DFT results

crystal & space group & system & experiment & functional & remark & result \\
\hline
γ′-Co3Ta & - & - & - & PBE & - & density of states within about 0.2 eV of the Fermi level 0.868 states/eV per atom; mean Fermi velocity 2.752 10⁵ m/s \\
HfZrCu & I4mm & - & - & r²SCAN+SOC & - & density of states within about 0.2 eV of the Fermi level 0.481 states/eV per atom; mean Fermi velocity 4.074 10⁵ m/s \\
L11 PtPd & R-3m & - & - & PBE & - & density of states within about 0.2 eV of the Fermi level 1.806 states/eV per atom; mean Fermi velocity 3.507 10⁵ m/s \\
CoAl & R-3m & - & - & PBE & - & density of states within about 0.2 eV of the Fermi level 0.881 states/eV per atom; mean Fermi velocity 3.445 10⁵ m/s; spin polarisation near the Fermi level -37.76 %; largest spin moment on one atom 0.720 μB \\
ZrTiSi2 & - & (010) film, about 14 Å thick (on the ordered crystal's own axes), with Ta for the outermost Zr & - & PBEsol & - & density of states within about 0.2 eV of the Fermi level 0.569 states/eV per atom \\
Ag(001) slab & - & t_film = 12.4 Å & - & SCC-DFTB (tight binding) & - & density of states within about 0.2 eV of the Fermi level 0.337 states/eV per atom \\
delafossite CoPtO2 & - & - & - & PBE+U & doubtful & density of states within about 0.2 eV of the Fermi level 0.139 states/eV per atom \\
MoW2Si6(001) slab & Fmmm & t_film = 13.6 Å & - & revPBE & - & density of states within about 0.2 eV of the Fermi level 0.401 states/eV per atom \\
NiPtFe(11-20) slab & P3m1 & t_film = 4.0 Å & - & PBEsol & - & density of states within about 0.2 eV of the Fermi level 1.136 states/eV per atom; spin polarisation near the Fermi level -60.48 %; largest spin moment on one atom 2.960 μB \\
ordered NiGe0.5Si0.5(100) slab & Pmn2_1 & t_film = 5.0 Å & - & PBEsol & - & density of states within about 0.2 eV of the Fermi level 0.494 states/eV per atom \\
ordered Zr0.2Ti0.8N & I4/m & - & - & r²SCAN & - & density of states within about 0.2 eV of the Fermi level 0.399 states/eV per atom \\
AlNaGe(100) slab & P4/nmm & t_film = 6.3 Å & - & SCAN & - & density of states within about 0.2 eV of the Fermi level 0.292 states/eV per atom \\
PbGeO4 & - & film, in (010) orientation,, t_film ≈ 10 Å, surface ∥ parent {110}_tet, Se replacing the outermost O & - & rev-vdW-DF2 & doubtful: the cell isn't fully relaxed & density of states within about 0.2 eV of the Fermi level 0.344 states/eV per atom \\
Fe2CoPt & Immm & - & - & PBE & - & density of states within about 0.2 eV of the Fermi level 0.947 states/eV per atom; mean Fermi velocity 2.794 10⁵ m/s; spin polarisation near the Fermi level -70.24 %; largest spin moment on one atom 2.813 μB \\
W2Ta(001) slab & Fmmm & t_film = 6.8 Å & - & PBEsol & - & density of states within about 0.2 eV of the Fermi level 0.923 states/eV per atom \\
Cd3Ca & - & film, in (111) orientation,, thickness ~13 Å, Y replacing the outermost Ca atoms & - & PBEsol & doubtful & density of states within about 0.2 eV of the Fermi level 0.628 states/eV per atom \\
Ti & - & film, in (10-10) orientation,, thickness ~14 Å, Ta replacing the outermost Ti atoms & - & PBE & - & density of states within about 0.2 eV of the Fermi level 1.202 states/eV per atom; spin polarisation near the Fermi level 7.86 %; largest spin moment on one atom 0.123 μB \\
FeSb2 & - & film, in (010) orientation,, thickness ≈ 10 Å & - & revPBE & - & density of states within about 0.2 eV of the Fermi level 0.760 states/eV per atom; spin polarisation near the Fermi level -36.31 %; largest spin moment on one atom 2.213 μB \\
rock-salt BiLu & Fm-3m & - & - & r²SCAN & - & density of states within about 0.2 eV of the Fermi level 0.120 states/eV per atom \\
ordered NbAs0.5P0.5(100) slab & Imm2 & t_film = 5.0 Å & - & LDA & - & density of states within about 0.2 eV of the Fermi level 0.802 states/eV per atom \\
L12 PtFe3 & Pm-3m & - & ordered moment = 2.7 μB (for Fe) & PBE & - & density of states within about 0.2 eV of the Fermi level 1.132 states/eV per atom; spin polarisation near the Fermi level -37.68 %; largest spin moment on one atom 2.554 μB \\
VZrAs2Cl2 & Pm & two-dimensional (2D) nanosheet, 2-layer slab & - & LDA & - & density of states within about 0.2 eV of the Fermi level 0.667 states/eV per atom; spin polarisation near the Fermi level 39.87 %; largest spin moment on one atom 0.708 μB \\
Ge5C(100) slab & I-4m2 & 7.5 Å layer with hydrogen surface passivation & - & PBE & doubtful & density of states within about 0.2 eV of the Fermi level 0.028 states/eV per atom \\
TaTiC2(11-20) slab & R-3m & t_film = 4.6 Å & - & PBEsol & - & density of states within about 0.2 eV of the Fermi level 0.551 states/eV per atom \\
rock-salt HfC & Fm-3m & - & - & PBEsol & - & density of states within about 0.2 eV of the Fermi level 0.144 states/eV per atom \\
GaBSb2 & P3m1 & - & - & optB88-vdW & - & density of states within about 0.2 eV of the Fermi level 0.090 states/eV per atom \\
trigonal BaSi2 & P-3m1 & (11-20) surface, 8.2 Å film & - & LDA & - & density of states within about 0.2 eV of the Fermi level 0.401 states/eV per atom \\
CoFeB2 & Amm2 & - & - & PBE & - & density of states within about 0.2 eV of the Fermi level 0.630 states/eV per atom; mean Fermi velocity 2.048 10⁵ m/s; spin polarisation near the Fermi level -31.04 %; largest spin moment on one atom 0.989 μB; shear modulus (Hill average) 145.9 GPa; Young's modulus (Hill average) 376.8 GPa \\
NbSSe & R3m & two-dimensional (2D) nanosheet, 4-layer slab & - & vdW-DF-cx & - & density of states within about 0.2 eV of the Fermi level 0.907 states/eV per atom \\
Al4Ni3(001) slab & C2/m & t_film = 9.0 Å & - & PBEsol & doubtful & density of states within about 0.2 eV of the Fermi level 0.534 states/eV per atom \\
CuAl & P-6m2 & - & - & r²SCAN & - & density of states within about 0.2 eV of the Fermi level 0.217 states/eV per atom \\
MnFeNi2 & I-4m2 & - & - & LDA & - & density of states within about 0.2 eV of the Fermi level 0.930 states/eV per atom; mean Fermi velocity 2.490 10⁵ m/s; spin polarisation near the Fermi level -26.26 %; largest spin moment on one atom 3.029 μB \\